Calculated properties

* WCo2Pt in P4/mmm: r²SCAN-L (remark: doubtful: the average over energy may be far from the value at the Fermi level itself, and can even change the other way) density of states within about 0.2 eV of the Fermi energy 0.897 states/eV per atom
* Re3Fe3Ga2 in #47, using the Mn3Fe3Ga2 cell parameters: r2SCAN density of states within about 0.2 eV of the Fermi energy 0.679 states/eV per atom, spin polarisation of the electronic states near the Fermi level 12.02 %, maximum atom-resolved spin moment 2.428 Bohr magnetons
* L10 CoPt, -1.5% equibiaxial strain in (001): LDA density of states within about 0.2 eV of the Fermi energy 1.140 states/eV per atom, Fermi-surface average of v_F 3.934 10⁵ m/s, spin polarisation of the electronic states near the Fermi level -43.39 %, maximum atom-resolved spin moment 1.659 Bohr magnetons, average of the two in-plane principal stresses (tension taken as positive) -7.540 GPa; vs experiment: CoPt (P4/mmm): ordered moment 1.7 μB (for Co, on a powder)
* AlB2 in #191, shear strain of +3.6% between the [11-20] and [1-100] directions: rMS-RPBEl density of states within about 0.2 eV of the Fermi energy 0.127 states/eV per atom, strain energy per atom 8.105 meV/atom, τ_shear 8.392 GPa
* Au5Al3 in Cmmm: r²SCAN+SOC density of states within about 0.2 eV of the Fermi energy 0.212 states/eV per atom
* HfTa2Ge2 in #127, uniaxially strained by +1% along [110]: r²SCAN+SOC density of states within about 0.2 eV of the Fermi energy 0.230 states/eV per atom
* CaAu4In2 in #139, -2% equibiaxial strain in (100): M06-SX density of states within about 0.2 eV of the Fermi energy 0.245 states/eV per atom
* PrRhSi in #129, using the PrCoSi cell parameters: PBEsol+SOC density of states within about 0.2 eV of the Fermi energy 2.324 states/eV per atom, maximum atom-resolved spin moment 1.889 Bohr magnetons, largest orbital moment magnitude on any atom 1.542 Bohr magnetons
* WCu5 in #38: r2SCAN density of states within about 0.2 eV of the Fermi energy 0.482 states/eV per atom
* VFe3PtNi in #25, at a pressure of 2.5 GPa: GAM (remark: doubtful) density of states within about 0.2 eV of the Fermi energy 0.956 states/eV per atom, spin polarisation of the electronic states near the Fermi level -43.58 %, maximum atom-resolved spin moment 2.891 Bohr magnetons
* Pt2Ni3Si4 in P3m1: WC density of states within about 0.2 eV of the Fermi energy 0.482 states/eV per atom
* CaAuSb in #186, +0.8% equibiaxial strain in (10-10): PBEsol (remark: doubtful: the average over energy may be far from the value at the Fermi level itself, and can even change the other way) density of states within about 0.2 eV of the Fermi energy 0.056 states/eV per atom
* ScBN2 in #51, using the AlBN2 cell parameters: rev-vdW-DF2 density of states within about 0.2 eV of the Fermi energy 0.178 states/eV per atom
* 3R-NbS2 in #160, +3% strain along [11-20], no Poisson relaxation: r²SCAN+D3(BJ) (remark: doubtful: the average over energy may be far from the value at the Fermi level itself, and can even change the other way) density of states within about 0.2 eV of the Fermi energy 0.958 states/eV per atom
* Ir3CuAl6 in #156: LAK density of states within about 0.2 eV of the Fermi energy 0.378 states/eV per atom
* Hf4WMn5 in P4/mmm: PBEsol (remark: doubtful) density of states within about 0.2 eV of the Fermi energy 0.902 states/eV per atom, maximum atom-resolved spin moment 0.882 Bohr magnetons
* Cu3SbTe4 in #215: LDA density of states within about 0.2 eV of the Fermi energy 0.407 states/eV per atom
* MnGe in P213, spins tetrahedral: PBEsol density of states within about 0.2 eV of the Fermi energy 1.013 states/eV per atom, maximum atom-resolved spin moment 1.161 Bohr magnetons, energy relative to the ferromagnetically initialized state 71.50 meV per Mn atom; vs experiment: MnGe (P213): ordered moment 1.81 μB (for Mn, in a model of a helix of constant moment, at 1.8 K, by neutron diffraction, on a powder)
* LuNi5 in #191, uniaxially strained by +3% along [0001]: LDA density of states within about 0.2 eV of the Fermi energy 1.212 states/eV per atom, spin polarisation of the electronic states near the Fermi level -11.97 %, maximum atom-resolved spin moment 0.215 Bohr magnetons
* HfTiSe2Te2 in #8: LDA density of states within about 0.2 eV of the Fermi energy 0.276 states/eV per atom
* BaMgZnBi2 in #36: PBEsol density of states within about 0.2 eV of the Fermi energy 0.113 states/eV per atom
* VGe2 in #180, (0001) biaxial strain, ε_∥ = +2%, ε_⊥ = 0: optB86b-vdW (remark: doubtful: the average over energy may be far from the value at the Fermi level itself, and can even change the other way) density of states within about 0.2 eV of the Fermi energy 0.624 states/eV per atom
* VCo2Si3 in #160, uniaxially strained by +0.5% along [0001]: vdW-DF2 density of states within about 0.2 eV of the Fermi energy 0.461 states/eV per atom
* D019 Fe3Ga in P63/mmc: WC density of states within about 0.2 eV of the Fermi energy 0.807 states/eV per atom, spin polarisation of the electronic states near the Fermi level 19.49 %, maximum atom-resolved spin moment 2.122 Bohr magnetons; vs experiment: Fe3Ga (Fm-3m): ordered moment 1.7 μB (for Fe)
* Cu4Al in R-3m, +5.4% shear strain between [0001] and [11-20]: PBEsol density of states within about 0.2 eV of the Fermi energy 0.325 states/eV per atom, strain energy per atom 5.781 meV/atom, τ_shear 2.828 GPa
* SrSnNb2O6 in R3m, at 4 GPa: TM density of states within about 0.2 eV of the Fermi energy 0.177 states/eV per atom
* NbIr in #123, uniaxially strained by -2% along [001]: HSEsol density of states within about 0.2 eV of the Fermi energy 0.603 states/eV per atom, Fermi-surface average of v_F 8.337 10⁵ m/s
* rock-salt InP, uniaxially strained by +0.8% along [110]: LDA density of states within about 0.2 eV of the Fermi energy 0.541 states/eV per atom, Fermi-surface average of v_F 7.611 10⁵ m/s, strain energy per atom 0.398 meV/atom, applied uniaxial stress (σ > 0 for tension) 0.714 GPa
* CoRu7 in #225: PBEsol density of states within about 0.2 eV of the Fermi energy 1.019 states/eV per atom, polycrystalline shear modulus in the Voigt-Reuss-Hill approximation 207.8 GPa, E_VRH 516.1 GPa, elastic stiffness coefficient c11 533.9 GPa, elastic stiffness coefficient c12 233.1 GPa, elastic stiffness coefficient c44 258.0 GPa
* Ta3Co5 in #65, at a pressure of 4 GPa: r2SCAN density of states within about 0.2 eV of the Fermi energy 0.850 states/eV per atom
* VCr2Mn3 in #123, shear strain of +1.12% between the [001] and [110] directions: PBEsol density of states within about 0.2 eV of the Fermi energy 1.339 states/eV per atom, strain energy per atom 0.482 meV/atom, τ_shear 1.253 GPa
* Mo2Co in I4/mcm: LDA density of states within about 0.2 eV of the Fermi energy 1.098 states/eV per atom